{"formula": "RbPrZnS₃", "sg": "Pnma, no. 62", "xc": "hybrid DFT (HSE06)", "remark": "4f levels left out", "computed minimum vertical gap between the valence and conduction bands [eV]": 3.12}
{"formula": "CuBS₂", "sg": "Cc, no. 9", "xc": "hybrid DFT (HSE06)", "computed minimum vertical gap between the valence and conduction bands [eV]": 2.05, "observed": "CuBS2 (I-42d): band gap 3.61 eV (powder, UV-Vis diffuse reflectance)"}
{"formula": "Y₃InTe₆", "sg": "Cmc2₁, no. 36", "xc": "hybrid DFT (HSE06)", "computed minimum vertical gap between the valence and conduction bands [eV]": 1.59}
{"formula": "InGe₂Se", "sg": "P-3m1, no. 164", "xc": "HSE06+D3", "computed minimum vertical gap between the valence and conduction bands [eV]": 0.85, "computed Eg^SOC [eV]": 0.81, "mass density [g cm⁻³]": 5.57, "E_hull (compound itself excluded from the hull) [meV atom⁻¹]": 9}